Compound & Space group & Case & observed & Functional & Remark & Result \\
\hline
potassium tantalate (KTaO$_3$) & Pm-3m & - & band gap = 3.6 eV (powder, diffuse reflectance absorption spectroscopy) & an optimally tuned hybrid with spin-orbit coupling & - & calculated band gap 3.94 eV \\
ClF2In & C222_1, #20 & - & - & r2SCAN+rVV10 & - & heat of formation -2.36 eV/atom \\
SnICl & Pnma & - & - & HSE06+D3 & - & calculated smallest direct gap 3.11 eV; calculated energy gap including spin-orbit interaction 2.89 eV; crystallographic density D$_x$ 5.22 g/cm³; energy above the lowest-energy combination of other phases -19 meV/atom \\
Ag$_7$S$_4$ & P2$_1$ & element: Ag, temperature: 600, vacancies: 0 & - & PET-MAD corrected by r2SCAN, by classical dynamics & - & log Ag tracer diffusivity (or upper bound) in the defect-free crystal at 600 K -4.77 log₁₀ of cm²/s; E$_a$ for Ag diffusion (perfect lattice, DFT-corrected MLIP-MD) 0.12 eV \\
Bi$_2$Os$_2$Hf$_3$ & I4/mmm & - & - & r2SCAN & - & bulk modulus B$_0$ 60 GPa \\
Ni20Sn2GeB6 & Fm-3m & - & - & r2SCAN & - & atomic volume 10.0 Å³ per atom \\
Cu$_2$BaSi(11-20) surface & P6$_3$/mmc & - & - & r2SCAN & - & surface formation energy 0.85 J m-2 \\
zinc-blende boron phosphide & F-43m & H$_\text{i}$ defect & - & r2SCAN+rVV10 & may include the filling of a band & binding energy of an extra hydrogen atom to the host lattice -2.59 eV \\
thorium ditelluride (ThTe$_2$) & Pnma & - & - & r2SCAN+D4 & - & shear modulus of elasticity 25 GPa; modulus of elasticity in tension 66 GPa \\
Ti5Au4 & C2/m & - & - & r2SCAN & - & crystallographic density D$_x$ 11.15 g/cm³; energy above the lowest-energy combination of other phases 52 meV/atom; cohesive energy 4.53 eV/atom; density of states at the Fermi energy 0.67 per eV per atom \\
Au3In2 & P-3m1 & - & - & r2SCAN & - & magnetic moment 0.00 μB per atom \\
GdGe16PTe30 & P1 & - & - & r2SCAN+rVV10 & the magnetic order is undecided & magnetic moment 0.15 μB per atom \\
Y$_4$As$_2$Te$_3$ & P-3m1 & - & - & r2SCAN+rVV10 & - & atomic volume 29.7 Å³ per atom \\
LuBi3O6 & Cm & - & - & r2SCAN+U & - & atomic volume 16.4 Å³ per atom \\
Au$_2$Ta & Cmcm & - & - & r2SCAN & - & crystallographic density D$_x$ 18.47 g/cm³; energy above the lowest-energy combination of other phases 57 meV/atom; cohesive energy 4.98 eV/atom; density of states at the Fermi energy 0.39 per eV per atom \\
Sn$_{12}$Pd$_4$Sr & Im-3 & - & - & r2SCAN+rVV10 & - & crystallographic density D$_x$ 7.66 g/cm³; energy above the lowest-energy combination of other phases 27 meV/atom; cohesive energy 3.96 eV/atom; density of states at the Fermi energy 0.43 per eV per atom \\